First-principles data

trigonal Sr3Cu2Zn2As4 (P-3m1), (0001) in-plane biaxial strain of +1.2%
functional: DFT-HSE06
remark: doubtful
calculated lowest direct bandgap: 0.460 eV

trigonal NaCrSe2 (P-3m1)
functional: optPBE-vdW
net magnetization: 0.75 μB/atom
expt.: NaCrSe2 (R-3m): saturation moment per atom = 0.75 μB (single crystal, in a saturating field, 2 K, SQUID magnetometry)

orthorhombic K2CuAgHf2Te6 (Amm2)
functional: DFT-PBEsol
ΔEf: -0.73 eV atom⁻¹

trigonal Ge8SiC7 (P3m1), (0001) in-plane biaxial strain of -0.8%
functional: rev-vdW-DF2
V/N: 13.6 Å3/atom